{"formula": "Mg3PoSe2", "sg": "Cmc21", "xc": "r2SCAN+rVV10", "heat of formation [eV/atom]": -1.17}
{"formula": "NbRhSb", "sg": "P6_3mc", "xc": "PBE", "heat of formation [eV/atom]": -0.33}
{"formula": "Ba3Pb3V4O16", "sg": "R3", "xc": "r2SCAN", "calculated electronic band gap [eV]": 3.60}
{"formula": "NaBaW2O6", "sg": "P4/mmm", "xc": "r2SCAN", "remark": "the magnetic order is undecided", "net magnetization [μ_B/atom]": 0.00}
{"formula": "TiRuO4", "sg": "Cmmm", "xc": "r2SCAN", "largest atom-resolved magnetic moment [μ_B]": 1.05, "saturation magnetic polarisation J_s [T]": 0.00, "absolute spin polarisation at the Fermi level [%]": 0.0, "FM stabilisation energy against the most favourable competing order [meV per magnetic atom]": -84}
{"formula": "Li3WO3F3", "sg": "P2_1/m", "xc": "r2SCAN+rVV10", "elastic shear modulus [GPa]": 39, "elastic modulus (E) [GPa]": 97}
{"formula": "caesium selenide (Cs2Se)", "sg": "Fm-3m", "xc": "a learned potential, harmonic, on a structure that the potential relaxed and DFT didn't", "MLIP-predicted lowest ω_opt(Γ) (< 0 if imaginary) [cm-1]": 62, "highest zone-centre mode wavenumber from an ML force field neglecting LO/TO splitting [cm-1]": 98, "lowest phonon frequency at cell-doubling wavevectors from a machine-learning potential (negative if imaginary) [cm-1]": 30, "MLIP minimum phonon frequency ω_min (negative if imaginary, otherwise 0) [cm-1]": 0, "upper limit of the phonon spectrum predicted by an ML potential [cm-1]": 126, "average phonon frequency from a machine-learning interatomic potential [cm-1]": 67}
{"formula": "FeO2", "sg": "Fddd", "xc": "r2SCAN+U", "average volume per atom [A^3/atom]": 11.7, "experimental value": "FeO2 (P1): volume 14.21 Å³/atom (diffraction)"}